CsPbI3 (space group Cmcm), neutral I-on-Pb antisite, 30-atom cell, from the pure elements by r2SCAN+rVV10 (remark: doubtful: it includes the strain energy of another functional's geometry) => formation energy 3.01 eV
trigonal LaYGa$_2$Al$_2$ (11$\bar{2}$0) (space group P$\bar{3}$m1), 6.4 Å film by r2SCAN meta-GGA => calculated band gap 0.00 eV
triclinic CaPt$_5$Sb (space group P$\bar{1}$) by DFT (PBEsol) => density of states within about 0.4 eV of the Fermi level 0.612 states/eV per atom
cubic La$_7$In (space group Fm$\bar{3}$m) by HSE06 hybrid DFT => density of states within about 0.4 eV of the Fermi level 1.152 states/eV per atom
monoclinic MgSbSe$_2$I (010) (space group C2/m), 8.1 Å film by DFT-LDA => ionization energy 5.85 eV
permingeatite (Cu$_3$SbSe$_4$), P$_\text{Sb}$, 1 in 4 by AM05 (remark: doubtful: it includes the strain energy of another functional's geometry) => substitution energy 0.43 eV
SrO2 (space group Immm), (001) surface, 9.7 Å film by HISS => ionization energy 5.05 eV
cubic MgAu$_2$Sn (110) (space group Fm$\bar{3}$m), 9.5 Å film by HSE06 hybrid DFT => calculated band gap 0.00 eV
tetragonal ZrNbGa (100) (space group P4/nmm), 9.6 Å film by optB88-vdW => density of states within about 0.2 eV of the Fermi level 0.965 states/eV per atom
kesterite CZTSe, Au$_\text{Cu}$ (site 1 of 2), 1 in 10 by M11 => calculated widest gap near the Fermi level 5.040 eV, calculated gap between filled and empty levels 5.040 eV; vs lab value: undoped Cu2ZnSnSe4 (kesterite, I-4): band gap 1.05 eV (direct, at zone centre, diffuse reflectance and transmission)
monoclinic CaMg$_2$Al$_2$N$_4$ (space group Cm) by DFT-LDA => calculated widest gap near the Fermi level 2.277 eV, calculated gap between filled and empty levels 2.277 eV
tetragonal Ni$_2$AuCu (space group P4mm) by DFT (PBEsol) => elastic constant C12 139.0 GPa, elastic constant C13 181.5 GPa, elastic constant C33 193.6 GPa, elastic constant C44 100.3 GPa, largest spin moment on one atom 0.498 μB, Poisson's ratio (Hill average) 0.372
rhombohedral CaIn$_2$SnO$_6$ (space group R3), neutral V$_\text{In}$ (site 1 of 2), 30-atom cell by DFT (PBEsol) => net spin moment of the cell 2.999 μB
tetragonal ScRhAu$_2$ (space group I$\bar{4}$m2) by r2SCAN+SOC => density of states within about 0.2 eV of the Fermi level 0.408 states/eV per atom, mean Fermi velocity 4.941 10⁵ m/s
Nb3Mo5 (space group Im-3m), neutral Nb vacancy, 32-atom cell by r2SCAN+SOC => density of states within about 0.4 eV of the Fermi level 0.674 states/eV per atom
tetragonal perovskite strontium hafnate, Ag$_\text{Sr}$, 1 in 6 by r2SCAN+D3(BJ)-ATM => substitution energy 8.17 eV
monoclinic GaAl$_5$As$_4$Sb$_2$ (space group P2), neutral Ga$_\text{As}$ (site 1 of 3), 24-atom cell by r2SCAN meta-GGA => mean outward shift of the defect site's first shell of neighbours 0.027 Å, largest shift of a host atom 0.132 Å
tetragonal TaMo (space group P4mm), neutral N$_\text{i}$, 24-atom cell, Ta-rich by PET-MAD-S 1.6 (machine-learned potential) => formation energy -2.14 eV
trigonal NiCuSn$_2$ (11$\bar{2}$0) (space group P$\bar{3}$m1), 8.0 Å film by SCAN+rVV10 => work function 4.67 eV
orthorhombic ordered CaGa$_3$Si$_{0.5}$Ge$_{0.5}$ (space group Amm2) by DFT (PBEsol) => density of states within about 0.4 eV of the Fermi level 0.293 states/eV per atom
tetragonal Zr$_5$AgIn$_4$ (101) (space group P4/mmm), 9.2 Å film by r2SCAN meta-GGA => density of states within about 0.2 eV of the Fermi level 0.828 states/eV per atom
Hf6CoGa2 (space group P-62m), Mo substituting for Hf (13-fold site), 8.33% Mo by r2SCAN meta-GGA => density of states within about 0.4 eV of the Fermi level 0.815 states/eV per atom
orthorhombic Ca$_2$PdCuAl$_4$ (space group Amm2), neutral V$_\text{Pd}$, 32-atom cell by r2SCAN meta-GGA => density of states within about 0.4 eV of the Fermi level 0.369 states/eV per atom
HfTa2MoC3 (space group R3m) by DFT (PBEsol) => elastic constant C33 534.2 GPa, elastic constant C44 137.1 GPa, Poisson's ratio (Hill average) 0.270, longitudinal speed of sound in a polycrystal 6.125 km/s, transverse speed of sound in a polycrystal 3.437 km/s, elastic Debye temperature 495.4 K
monoclinic RbSb (space group P2$_1$/c), Bi$_\text{Sb}$ (8-fold site), 1 in 16 by HSE06 hybrid DFT => substitution energy 0.20 eV
monoclinic Co$_2$PtNi$_3$Al$_6$ (100) (space group P2/m), 6.1 Å film by DFT (PBEsol) => calculated band gap 0.00 eV
orthorhombic MoPt$_2$Si$_3$ (space group Pmc2$_1$), In$_\text{Si}$ (next to 1 Mo, 5 Pt and 2 Si), 1 in 12 by PBEsol+DMFT => largest lasting moment of a d shell in the paramagnet 0.064 μB, largest instantaneous moment of a d shell 1.689 μB
rhombohedral ordered In$_{0.625}$Ga$_{0.375}$P$_{0.5}$As$_{0.5}$ (space group R3m), neutral V$_\text{P}$ (site 2 of 4), 48-atom cell, from the pure elements by r2SCAN+D3(BJ) (remark: doubtful: it includes the strain energy of another functional's geometry) => formation energy 3.23 eV
orthorhombic titanium monoboride (space group Pnma) by r2SCAN meta-GGA => lattice constant a 6.104 Å, lattice constant b 3.047 Å, lattice constant c 4.556 Å; vs lab value: a = 6.14, c = 4.57 Å (polycrystal, Debye-Scherrer X-ray powder diffraction, on the paper's own axes)
Hf$_2$ZrS$_4$Se$_2$, Sc$_\text{Zr}$ in a sheet, 1 in 4 by r2SCAN+rVV10 (remark: doubtful) => work function 6.75 eV
MgZn2-type Mg$_2$Eu by DFT (PBEsol) => net magnetic moment 2.42 μB/atom
Zr2Cu2P3 (space group P-1) by r2SCAN meta-GGA => lattice constant a 3.674 Å, lattice constant b 7.001 Å, lattice constant c 9.218 Å